PBEsol+U gives CaCo2S4 (Fd-3m) an atomic volume of 18.3 Å^3/atom.

GGA-PBEsol gives PbHgSSe (P4/mmm) an atomic volume of 24.2 Å^3/atom.

GGA-PBEsol predicts that pyrochlore Lu2Zr2O7 (Fd-3m) has an atomic volume of 12.4 Å^3/atom.

PBE+D3(BJ) predicts that MoSSe (P-6m2) ((0001) in-plane biaxial strain of +1.5%) has an atomic volume of 18.9 Å^3/atom.

PET-OMAD-S+D3(BJ) (machine-learned potential) predicts that GaSbSe2Te (R3m) has an atomic volume of 23.7 Å^3/atom.

r²SCAN predicts that Ti2Si3C5 (R3m) (ε_[1-100] = +0.8%, uniaxial) has an atomic volume of 11.5 Å^3/atom.

AM05 predicts that AgPd (P3m1) ((11-20) in-plane biaxial strain of +2.4%) has an atomic volume of 16.0 Å^3/atom.

PET-MAD-S 1.6 (machine-learned potential) predicts that corundum (Al2O3) (under 5 GPa) has an atomic volume of 8.3 Å^3/atom. Measurements on Al2O3 (R-3c) at ambient pressure find a volume of 8.50 Å³/atom (diffraction).

PBE+D3(BJ) predicts that BiSb3SeTe5 (R3m) (ε_[1-100] = -3%, uniaxial) has an atomic volume of 30.7 Å^3/atom.

rev-vdW-DF2 predicts that AlN (ε_[11-20] = -2.25%, uniaxial) has an atomic volume of 10.5 Å^3/atom. In the lab, unstrained AlN (P63mc) shows a volume of 10.43 Å³/atom (diffraction).

GGA-PBEsol gives 2H-SiC (P63mc) (+2.4% uniaxial strain along [1-100]) an atomic volume of 10.5 Å^3/atom. In experiments on unstrained SiC (P63mc), the volume is 10.34 Å³/atom (diffraction).

PET-OMAD-S (machine-learned potential) gives D023 HfAl3 (under 2.5 GPa) an atomic volume of 16.4 Å^3/atom.

GGA-PBEsol gives cubic SnTiO3 (Pm-3m) an atomic volume of 11.8 Å^3/atom.

GGA-PBE predicts that Ta5NbN3 (Cm) has an atomic volume of 13.5 Å^3/atom.

GGA-PBEsol gives PbGe5C2 (P3m1) (under 4 GPa) an atomic volume of 16.9 Å^3/atom.

PET-OMAD-S (machine-learned potential) predicts that Pb3ZnSe4 (P3m1) has an atomic volume of 32.5 Å^3/atom.